Within DFT (r2SCAN), Dy5Co19P12 in No. 189 is found to have an atomic volume of 12 Å3/atom.
Within DFT (r2SCAN), HfCuSn in No. 186 is found to have an atomic volume of 18 Å3/atom.
magnesium gallium selenide in No. 82 was studied in r2SCAN+rVV10, where its atomic volume equals 25 Å3/atom.
CoNiSi4 in No. 166 was studied in DFT (r2SCAN), where its atomic volume equals 13 Å3/atom.
Within DFT-PBEsol, Ti3IrN in Cmcm is found to have an atomic volume of 13 Å3/atom.
Hf2Zn in No. 139 was studied in DFT (r2SCAN), where its atomic volume equals 19 Å3/atom.
Mg4PdPt in No. 97 was studied in DFT (r2SCAN), where its atomic volume equals 19 Å3/atom.
K4P2O6·4H2O in No. 9 was studied in r2SCAN+rVV10, where its atomic volume equals 12 Å3/atom. Measurements on it find a volume of 12.09 Å³/atom (100 K, diffraction).
orthorhombic MnCoSi was studied in DFT (r2SCAN), where its atomic volume equals 12 Å3/atom. When MnCoSi (Pnma) is measured, the volume is 12.27 Å³/atom (diffraction).
ZrTi2S in No. 36 was studied in DFT (r2SCAN), where its atomic volume equals 17 Å3/atom.
Co13Pt3 in No. 38 was studied in DFT (r2SCAN), where its atomic volume equals 12 Å3/atom.
Within DFT (r2SCAN), RbCoH3 in No. 194 is found to have an atomic volume of 14 Å3/atom.
Within hybrid DFT (HSE06), HfV2O6 in No. 60 is found to have an atomic volume of 10 Å3/atom.
Mn2CoSn in No. 44 was studied in DFT (r2SCAN), where its atomic volume equals 15 Å3/atom.
Within DFT (r2SCAN), Sr2Pd4Zn5 in No. 69 is found to have an atomic volume of 20 Å3/atom.
Within r2SCAN+U, manganese(III) arsenate in No. 14 is found to have an atomic volume of 12 Å3/atom. Experimentally, it has a volume of 11.89 Å³/atom (293 K, diffraction).